Computed values

According to PET-OMat-S (machine-learned potential), the Pd-Ni compound Pd$_5$Ni$_4$ (C2/m) (remark: without LO-TO splitting) has an ω$_{max}$(Γ) of 230 cm⁻¹. According to r2SCAN, BaRh3Sn2 (P6/mmm) (-3% biaxial strain in the (11-20) plane) has an a of 5.986 Å, a cell length c of 3.845 Å, a volumetric mass density of 9.249 g/cc, a mean nearest-neighbor separation of 2.725 Å, a shortest Ba nearest-neighbour distance of 3.393 Å and a maximum distance from Ba to its first-shell neighbors of 3.845 Å. At the r²SCAN-L level, ordered Mo$_{0.75}$W$_{0.25}$S$_2$ (Imm2) (remark: doubtful: it includes the strain energy of another functional's geometry) shows an E$_f$ of -0.97 eV/atom. At the SevenNet-0 (machine-learned potential) level, hexagonal yttrium disilicide shows an E$_f$ of -0.54 eV/atom. At the TASK level, C5H4N2O3Se2 (P-1) (remark: doubtful) shows a harmonic mean of the directional hole effective masses of 3.040 m₀. According to r2SCAN, V$_3$CP (Cmcm) has a computed bandgap of 0.00 eV. According to mTASK, Ca3MgTe4O16 (C2) has a computed bandgap of 3.48 eV. At the PBEsol level, the Ta-W-Cr compound TaW$_4$Cr$_4$ (I4/mmm) shows a volume of 14.0 Å^3/atom. At the optPBE-vdW level, cobalt(II) metaphosphate (CoP$_2$O$_6$) (P$\bar{3}$1m) (in the unit cell of CoAs$_2$O$_6$) shows a net spin moment of 0.33 Bohr magnetons per atom. At the HSE06 level, Ba2MnP2O8 (C2/m) shows a shortest O nearest-neighbour distance of 1.523 Å and a maximum distance from O to its first-shell neighbors of 1.553 Å. According to PBEsol, Mg4Nb4FeRu3Ni4 (P-43m) has an E$_f$ of -0.11 eV/atom. At the r2SCAN level, CrB-type nickel monoboride shows an a of 2.920 Å, a b lattice parameter of 7.307 Å, a cell length c of 2.962 Å, a volumetric mass density of 7.306 g/cc and a mean nearest-neighbor separation of 1.934 Å. In the lab, it shows a = 2.93 Å (oC8, on the paper's own axes) and a density of 7.13 g/cm³ (CrB type). At the OFR2 level, chalcopyrite AISe (I$\bar{4}$2d) (+0.5% biaxial strain parallel to (110)) shows a volume of 27.5 Å^3/atom. As measured, unstrained AgInSe2 (I-42d) has a volume of 27.00 Å³/atom (diffraction). At the r2SCAN level, PtGeO (Pca2$_1$) shows an E$_f$ of -0.93 eV/atom. According to HSE06+D3(BJ), SnH3BrClF (Pnma) has a volume of 21.4 Å^3/atom. According to HSE06, Ru$_2$Te (ruthenium telluride) (P6$_3$/mmc) has an elastic stiffness constant C$_{33}$ of 263.9 GPa, an elastic stiffness constant C$_{44}$ of 59.48 GPa, a polycrystalline Poisson's ratio ν (Hill average) of 0.378, a longitudinal acoustic velocity (polycrystalline average) of 5.043 km s⁻¹, an aggregate shear-wave velocity V$_S$ of 2.236 km s⁻¹ and a Debye characteristic temperature from elastic data of 290.8 K. According to TM, Al$_2$B$_6$N$_5$P$_3$ (P3m1) (uniaxially strained by -2% along [1$\bar{1}$00]) has a reflectivity R(λ = 589 nm) of 22.79 %, a 589 nm refractive index of 2.826, an imaginary refractive index (589 nm) of 0.039, a 193 nm refractive index of 3.009 and an imaginary refractive index (193 nm) of 1.565. At the PBEsol level, the Ag-Cu-Pt compound Ag$_3$Cu$_3$Pt (Cmcm) shows a volume of 14.2 Å^3/atom. At the r²SCAN+SOC level, the Zr-Ag-Tl-Sn compound Zr$_2$Ag$_2$Tl$_3$Sn (Fmmm) shows a computed bandgap of 0.00 eV. According to PBEsol, the Zr-Ir-Ni-Sn compound ZrIrNiSn (R3m) (uniaxially strained by -1.2% along [11$\bar{2}$0]) (remark: doubtful: the cells may differ in a second way, such as a distortion that only some of them made, so their differences needn't come from the stated change) has a shortest Zr nearest-neighbour distance of 2.629 Å. At the BEEF-vdW level, Mo3MnIn2C2 (P3m1) shows a net spin moment of 0.25 Bohr magnetons per atom. At the MGGAC level, the La-Rh-Cu-Au compound La$_4$Rh$_2$Cu$_3$Au (Cm) (+2% biaxial strain parallel to (001)) shows a DOS within ~0.2 eV of E$_F$ of 0.613 states/eV per atom. At the mTASK level, SrCaZr2O6 (P4/mmm) shows a conduction-band effective mass of 0.54 m₀. According to vdW-DF3-opt2, strontium trisulfide (SrS$_3$) (P$\bar{4}$2$_1$m) has a computed bandgap of 1.46 eV.